Computed values

Q: What does HSEsol give for CsCl-type RuTi?
A: The V/N is 13.9 Å³ per atom.
In the lab, RuTi (Pm-3m) shows a volume of 14.47 Å³/atom (diffraction).

Q: What does r2SCAN give for Bi₂AgAu₂Ni₃ (Amm2)?
A: The V/N is 18.0 Å³ per atom.